Calculated properties

At the PET-OMAD-S (machine-learned potential) level, orthorhombic ZnCdBeSe3 (space group Imm2, No. 44) shows a cell volume per atom of 22.1 Å³ per atom. According to DFT (r2SCAN), phi-In2Ag (space group I4/mcm, No. 140) (-1.5% uniaxial strain along [001]) (remark: doubtful: the k-mesh, or the interpolation on it, may be too coarse) has an elastic strain energy of 1.156 meV per atom and a uniaxial stress (tension positive) of -0.641 GPa. According to SevenNet-l3i5 (machine-learned potential), tetragonal CuCoY2 (space group P4/mmm, No. 123) (remark: not the ground state) has a formation energy of -0.21 eV atom⁻¹. According to rVV10, monoclinic C4H10Cl2N10Zn (space group C2/c, No. 15) (+3.6% biaxial strain in the (001) plane) has a cell volume per atom of 11.3 Å³ per atom. As measured, unstrained C4H10Cl2N10Zn (C2/c) has a volume of 11.06 Å³/atom (120 K, diffraction). According to PET-OMat-S (machine-learned potential), TaNbW2C3 (space group R3m) has a cell volume per atom of 12.0 Å³ per atom. According to DFT (r2SCAN), WPd4 (space group I4/m) (remark: doubtful: the average over energy may be far from the value at the Fermi level itself, and can even change the other way) has a density of states within about 0.2 eV of the Fermi energy of 0.703 states/eV per atom. At the LDA (VWN) level, tetragonal Cu2NiPd3 (space group P4/mmm, No. 123) shows a magnetic moment per atom of 0.21 μ_B/atom. At the DFT-PBEsol level, trigonal Hf2PbSr3O9 (space group P-3m1, No. 164) shows a cell volume per atom of 14.1 Å³ per atom. According to PET-OMat-S (machine-learned potential), orthorhombic TiCuN2 (space group Pnma, No. 62) has a lowest zone-centre optic mode frequency (negative when imaginary) of 41.58 cm^-1. According to r2SCAN+D3(BJ), NaLiTa2S4 (space group P-3m1) has a formation energy of -1.51 eV atom⁻¹. At the hybrid DFT (HSE06) level, V11Mo (space group Immm) (+0.75% uniaxial strain along [010]) shows a density of states within about 0.4 eV of the Fermi energy of 1.185 states/eV per atom. According to DFT (LDA), cubic BiBa2AsO6 (space group Fm-3m, No. 225) has a modulus of rigidity (Hill average) of 72.49 GPa, an isotropic Young's modulus in the Voigt–Reuss–Hill (VRH) scheme of 186.4 GPa, a Poisson's ratio (Voigt–Reuss–Hill average) of 0.286, a polycrystalline longitudinal elastic wave velocity v_l of 5.623 km/s and a polycrystalline transverse sound velocity of 3.080 km/s. At the EAM (force field) level, Co4Pt4Ni (space group I4/mmm) shows a K_0 of 221 GPa. At the DFT (r2SCAN) level, hexagonal Co3HfB2 (space group P6/mmm, No. 191) (on the lattice of VCo3B2) shows a density of states within about 0.2 eV of the Fermi energy of 0.403 states/eV per atom, a spin polarisation of the electronic states near the Fermi level of 7.38 % and a maximum local spin moment of 0.077 μ_B. At the LAK level, orthorhombic bismuth niobate (BiNbO4) (space group Cmc21, No. 36) shows an orientationally averaged effective hole mass (harmonic average) of 1.517 m_0. According to DFT (LDA), ScInAl2N4 (space group P3m1) (-3% uniaxial strain along [0001]) has an orientationally averaged electronic relative permittivity ε_r,∞ of 5.883 and a n_avg (long-wavelength limit, mean over directions) of 2.426. According to CAM-B3LYP, orthorhombic ordered K0.25Cs0.75I (space group Cmmm, No. 65) has a calculated E_gap of 7.56 eV. At the rigid-ion Morse (force field) level, Ca3GeO5 (space group P-43m) (remark: without LO-TO splitting) shows a maximum zone-center phonon frequency (no LO-TO splitting) of 942 cm^-1. At the DFT-PBEsol level, tetragonal RhNiTi4 (space group P4/mmm, No. 123) shows a density of states within about 0.2 eV of the Fermi energy of 0.680 states/eV per atom. According to hybrid DFT (HSE06), monoclinic Zn2Mg2S2TeSe (space group Pm, No. 6) has a formation energy of -1.06 eV atom⁻¹. At the DFT (r2SCAN) level, monoclinic MoNO5 (space group C2/c, No. 15) (at 4 GPa) shows a magnetic moment per atom of 0.14 μ_B/atom. At the DFT-PBEsol level, hexagonal SnMn3 (space group P63/mmc, No. 194) shows a cell volume per atom of 13.3 Å³ per atom. At the DFT (r2SCAN) level, SrCaW2O8 (space group I-4) (remark: doubtful) shows an orientationally averaged effective hole mass (harmonic average) of 2.327 m_0. At the DFT-PBEsol level, Zn2Sc3AlO8 (space group R-3m) shows a cell volume per atom of 11.2 Å³ per atom. According to DFT-PBEsol, orthorhombic W2B3 (space group Cmcm, No. 63) has a K_0 of 347 GPa. At the rev-vdW-DF2 level, monoclinic Ga2InTe3 (space group C2/m, No. 12) shows an electron band mass of 0.13 m_0. At the DFT (r2SCAN) level, tetragonal Fe3Ta2Hf (space group P4/mmm, No. 123) shows a polycrystalline transverse sound velocity of 2.546 km/s and a Debye temperature Θ_D from the average sound velocity of 345.2 K. At the SCAN level, tetragonal AgZrHf (space group I4mm, No. 107) (remark: doubtful: it includes the strain energy of another functional's geometry) shows a formation energy of -0.15 eV atom⁻¹. At the PET-OMat-S (machine-learned potential) level, Co3Cu3Al2 (space group Amm2) (remark: without LO-TO splitting) shows a maximum zone-center phonon frequency (no LO-TO splitting) of 327 cm^-1. According to SevenNet-0 (machine-learned potential), monoclinic Cu3PdAg4 (space group C2/m, No. 12) has a modulus of rigidity (Hill average) of 24.87 GPa, an isotropic Young's modulus in the Voigt–Reuss–Hill (VRH) scheme of 69.10 GPa, a Poisson's ratio (Voigt–Reuss–Hill average) of 0.389, a polycrystalline longitudinal elastic wave velocity v_l of 3.756 km/s, a polycrystalline transverse sound velocity of 1.599 km/s and a Debye temperature Θ_D from the average sound velocity of 215.6 K. According to hybrid DFT (HSE06), trigonal antimony tribromide (SbBr3) (space group P-31m, No. 162) has a calculated minimum direct energy gap of 2.759 eV. At the rMS-RPBEl level, monoclinic Mo2W2S2Te5Se (space group Cm, No. 8) shows a calculated E_gap of 0.94 eV.